Calculated properties

| Crystal | Space group | Case | Functional | Remark | Result | measured |
|---|---|---|---|---|---|---|
| corundum-type In2O3 | R-3c | (0001) surface, 7.4 Å film | PBE+D3 | - | EA 5.07 eV | In2O3 (Ia-3): electron affinity = 4.3 eV |
| (11-20) HfTa surface | R-3m, #166 | 9.1 Å thick | r²SCAN | - | density of states within about 0.2 eV of the Fermi energy 1.207 states/eV per atom | - |
| (010) WMo3 surface | Cmmm, #65 | 4.5 Å thick | PW91 | doubtful: it includes the strain energy of another functional's geometry | surface energy σ 2.76 J m-2 | - |
| MgScSe2I | I-4m2, #119 | Sc-site Zr (ZrSc), 1 of 5 replaced | BLYP | - | total magnetic moment per cell 0.971 μB; largest on-site spin moment 0.588 μB | - |
| (100) MgCd4Te5 surface | Imm2, #44 | 9.3 Å thick | MACE-MPA-0 (machine-learned potential) | - | surface energy σ 0.19 J m-2 | - |
| Al4GeO8 | C2/m, #12 | - | GGA-PBE | - | calculated energy gap 3.85 eV | - |
| HfZr3O8 | I-42m, #121 | Zr-site Y (YZr) (site 2 of 2), x_Y = 16.7% | WC | doubtful: the moment doesn't fit the electron count, so bands are partly filled on this k-mesh | total magnetic moment per cell 0.859 μB; largest on-site spin moment 0.073 μB | - |
| LaLuO3 | P3m1, #156 | - | MACE-MPA-0 (machine-learned potential) | - | enthalpy of formation -3.62 eV per atom | - |
| Ta2AsP | P-6m2 | (11-20) surface, 10.0 Å film | r²SCAN | - | density of states within about 0.2 eV of the Fermi energy 0.317 states/eV per atom | - |
| TiS2 | I-42d | (110) surface, 7.6 Å film | GGA-PBE | - | IP 6.60 eV | - |
| 4H-SnS2 | - | - | HSE06@PBE | - | calculated energy gap 1.91 eV | band gap = 2.22 eV (4-layer polytype, optical absorption) |
| PdNiSi2 | Pmn21, #31 | neutral Ni monovacancy (VNi), 32 atoms per supercell | r²SCAN | - | density of states within about 0.4 eV of the Fermi energy 0.277 states/eV per atom | - |